Simulation summary

PBE predicts that D03 Fe<sub>3</sub>Ga has a formation energy from the elements of -0.09 eV per atom.
HSE06@PBE predicts that ordered HfSn<sub>0.5</sub>Si<sub>0.5</sub>O<sub>4</sub> (I-4m2, no. 119) has a calculated E<sub>gap</sub> of 5.14 eV.
rigid-ion Morse (force field) predicts that ordered Mg<sub>2</sub>Sn<sub>0.5</sub>Si<sub>0.5</sub>O<sub>4</sub> (P2/m, no. 10) has a lowest zone-center optical phonon frequency (negative if imaginary) of -203.3 cm⁻¹.
r2SCAN predicts that MoAg (P21/m) has a formation energy from the elements of 0.43 eV per atom.
optB86b-vdW predicts that In2AlPAs2 (Imm2) (+3% shear strain between [010] and [001]) has an effective mass of electrons of 0.05 m_e.
PBEsol predicts that Sr2RhO4 (I4/mmm) has a V/N of 13.4 Å³/atom.
PBE+D3(BJ) predicts that GeSiS4 (P-4m2) has a lowest zone-center optical phonon frequency (negative if imaginary) of 44.02 cm⁻¹, a mean electronic dielectric constant ε<sub>∞</sub> of 5.771 and a long-wavelength refractive index n<sub>∞</sub> averaged over polarisation directions of 2.402.
PBEsol gives CaZn<sub>2</sub>S<sub>2</sub>Te (Imm2, no. 44) (remark: doubtful: it includes the strain energy of another functional's geometry) a formation energy from the elements of -0.90 eV per atom.
GW (G0W0 from PBE) gives orthorhombic GeS a calculated E<sub>gap</sub> of 1.48 eV. When it is measured, the band gap is 1.65 eV.
PBEsol predicts that YAl<sub>3</sub> (Pm-3m, no. 221) (constrained to the YPt<sub>3</sub> lattice) has a N(E) within ~0.2 eV of E<sub>F</sub> of 0.255 states/eV per atom and an average Fermi velocity of 9.146 10⁵ m/s.
PBEsol gives Sr<sub>2</sub>MnMoO<sub>6</sub> (Fm-3m, no. 225) (under an applied pressure of 4.5 GPa) (remark: doubtful) a magnetic moment per atom of 0.18 μB/atom.
vdW-DF2 predicts that half-Heusler YPdBi has a lowest zone-center optical phonon frequency (negative if imaginary) of 109.7 cm⁻¹.
PBEsol gives MoHfC<sub>2</sub> (P-3m1, no. 164) a formation energy from the elements of -0.15 eV per atom.
PBEsol gives Pb2HfTiO6 (Fm-3m) (+2.4% uniaxial strain along [110]) a V/N of 13.1 Å³/atom.
PBE+D3 gives β-HgS (F-43m) (remark: without LO-TO splitting) a highest-frequency Γ mode without LO–TO splitting of 176 cm⁻¹. In experiments on HgS (F-43m), the highest zone-centre phonon is 177 cm⁻¹ (film, optical spectra).
PBE gives Ga2InBi3 (P-3m1) a formation energy from the elements of 0.08 eV per atom.